Calculations on Heusler MnNi$_{2}$Ge (under 7.5 GPa pressure) with DFT (LDA) yield a net magnetic moment μ of 0.9 μB/atom. Calculations on Hf$_{4}$ZrC$_{5}$ (space group R$\bar{3}$m) ((0001)-plane biaxial strain: -2.25%, cell clamped out of plane) with DFT-PBEsol yield a density of states within about 0.2 eV of the Fermi energy of 0.143 states/eV per atom, an elastic strain energy of 25.39 meV/atom and a mean in-plane stress σ$_{∥}$ (positive = tensile) of -15.24 GPa. With PET-OMat-S (machine-learned potential), we obtain for EuBi$_{2}$O$_{4}$Br (space group P4/mmm) ((001) biaxial strain, ε = -2.4%) a V/N of 18 A^3/atom. In experiments on unstrained EuBi2O4Br (P4/mmm), the volume is 17.46 Å³/atom (diffraction). Calculations on TiSiO$_{4}$ (space group P2) ((100)-plane biaxial strain: +3%, cell clamped out of plane) with PBEsol+U (remark: doubtful: the result may have an error that comes from the set-up or the analysis) yield a reciprocal of the direction-averaged inverse hole effective mass of 2.761 m₀. With DFT-PBEsol, we obtain for tetragonal PbTiO$_{3}$ (space group P4mm) ((001) biaxial strain, ε = -2.4%) an elastic strain energy of 3.739 meV/atom and a mean in-plane stress σ$_{∥}$ (positive = tensile) of -2.222 GPa. With DFT-PBE, we obtain for Rh2O3(III)-type In$_{2}$O$_{3}$ ((001) biaxial strain, ε = +3%) a V/N of 13 A^3/atom. Experiment gives unstrained In2O3 (R-3c) a volume of 12.61 Å³/atom (diffraction). Calculations on SnGe3 (space group Cm) with PBE+SOC yield a density of states within about 0.4 eV of the Fermi energy of 0.086 states/eV per atom. Calculations on HfZrGe$_{2}$O$_{8}$ (space group Pm) with SevenNet-l3i5 (machine-learned potential) yield a formation energy from the elements of -2.4 eV atom⁻¹. With PET-OMat-S (machine-learned potential), we obtain for CuRuRhNi (space group F-43m) a V/N of 13 A^3/atom. With DFT (LDA), we obtain for Ru$_{4}$Ir$_{3}$ (space group P3m1) (uniaxially strained by +0.75% along [11$\bar{2}$0]) a density of states within about 0.4 eV of the Fermi energy of 0.880 states/eV per atom. Calculations on InGa$_{5}$N$_{6}$ (space group Cm) ((001) biaxial strain, ε = +1%) with DFT-PBE yield a reciprocal of the direction-averaged inverse hole effective mass of 0.354 m₀, an elastic strain energy of 2.185 meV/atom and a mean in-plane stress σ$_{∥}$ (positive = tensile) of 2.885 GPa. Calculations on ZrGeTe$_{4}$ (space group Cmc2$_{1}$) with rev-vdW-DF2 (remark: doubtful: it includes the strain energy of another functional's geometry) yield a formation energy from the elements of -0.5 eV atom⁻¹.